Computed values

Ni₅CdP (P4/mmm, No. 123) by DFT-LDA -> volume 11.7 Å³/atom
BaRhSO6 (P312), +2.25% shear strain between [0001] and [11-20] by PBEsol+DMFT -> maximum long-time d-shell magnetic moment in the paramagnetic phase 0.767 μB, largest instantaneous d-shell magnetic moment 1.398 μB
Nb (Im-3m, No. 229) by ADP (force field) -> volume 17.7 Å³/atom; vs measured: volume = 18.56 Å³/atom (diffraction)
CdPb4Se5 (I4/mmm) by HSE06 hybrid DFT -> average electron effective mass 0.21 m_0
LuAlB2O6 (R-3) by DFT (PBEsol) -> elastic stiffness c33 229.7 GPa, elastic stiffness c44 81.71 GPa, polycrystalline Poisson's ratio ν (Hill average) 0.285, longitudinal sound velocity v_l (polycrystalline) 7.403 km/s, polycrystalline shear wave velocity 4.062 km/s, Debye temperature Θ_D from the average sound velocity 636.9 K
SnPtO4 (Cmmm) by r2SCAN+D3(BJ) (remark: doubtful: the gap is so narrow that the bands may be inverted) -> average electron effective mass 0.29 m_0
Hf₂CN (C2/m, No. 12) by r2SCAN meta-GGA -> volume 12.0 Å³/atom
Ag₂CaSiS₄ (Pmn2₁, No. 31), -1.5% biaxial strain in the (001) plane by r2SCAN meta-GGA -> a-axis lattice constant 8.397 Å, cell parameter along the b axis 6.627 Å, unit cell dimension c 6.595 Å, D_calc 3.729 g/cm^3, avg. NN distance r_NN 2.296 Å, distance from sulfur to the closest atom in its first coordination shell 2.120 Å